First-principles data

With r²SCAN+rVV10, we obtain for SrPbO3 in R3c a volume of 15 Å³ per atom. Experiment gives SrPbO3 (Pnma) a volume of 14.54 Å³/atom (diffraction).
With r2SCAN, we obtain for LuPd2Cd in Fm-3m a volume of 18 Å³ per atom.